First-principles data

1. HfZn3 (I4/mmm): MACE-MPA-0 (machine-learned potential) elastic constant C44 61.98 GPa, Poisson's ratio (Hill average) 0.293, longitudinal speed of sound in a polycrystal 4.225 km/s, transverse speed of sound in a polycrystal 2.287 km/s, elastic Debye temperature 298.7 K
2. Nb2Se2STe, freestanding sheet: rSCAN density of states within about 0.2 eV of the Fermi level 0.739 states/eV per atom
3. h-BN (P63/mmc): GW (G₀W₀@PBE) computed smallest direct gap 4.951 eV [measured: BN (hexagonal (layered), P63/mmc): smallest direct gap = 6.42 eV (film, 300 K, photocurrent excitation spectroscopy)]
4. stannous sulfide (Fm-3m), constrained to the PbS lattice: PBEsol shear modulus (Hill average) 29.60 GPa, Young's modulus (Hill average) 72.52 GPa, elastic constant C11 107.8 GPa, elastic constant C12 12.05 GPa, elastic constant C44 21.23 GPa [measured: unstrained SnS (Pnma): shear modulus = 14.5 GPa (ultrasonic pulse echo), Young's modulus = 39.6 GPa (ultrasonic pulse echo)]
5. InGa5N6 (Cm), -0.5% biaxial strain parallel to (001): SevenNet-l3i5 (machine-learned potential) volume 12.3 Å³ per atom
6. CuIn2 (C2/m): PET-MAD-S 1.6 (machine-learned potential) formation energy 0.08 eV per atom
7. Ga3AlSbAs3 (Pm): SevenNet-0 (machine-learned potential) elastic Debye temperature 247.7 K
8. SnSiO4 (Cmmm): GLLB-SC computed band gap 4.59 eV
9. CdHg3S3Te (Pmm2): AM05 computed band gap 0.00 eV
10. calcium zirconium trioxide (I4/mcm): WC (remark: doubtful: it includes the strain energy of another functional's geometry) energy relative to the Pm-3m structure -126.2 meV/atom
11. Ni3Cu3Sn2 (Pmm2): r2SCAN density of states within about 0.2 eV of the Fermi level 0.488 states/eV per atom
12. AgAl (R-3m): PBEsol volume 16.2 Å³ per atom
13. HfTaNi (Amm2): PBE lattice constant a 8.490 Å, lattice constant b 5.350 Å, lattice constant c 8.990 Å
14. Mg2ZnO3 (P-3m1), +2% biaxial strain parallel to (0001): PBE+D3(BJ) (remark: doubtful) hole mass (harmonic mean over directions) 1.143 m_e
15. MgHgZn3S5 (R3m): PW91 elastic constant C13 41.17 GPa, elastic constant C33 113.1 GPa, elastic constant C44 19.74 GPa, Poisson's ratio (Hill average) 0.339, longitudinal speed of sound in a polycrystal 4.613 km/s, transverse speed of sound in a polycrystal 2.278 km/s
16. GeSi6C6Sn (R3m): MACE-MPA-0 (machine-learned potential) bulk modulus 158 GPa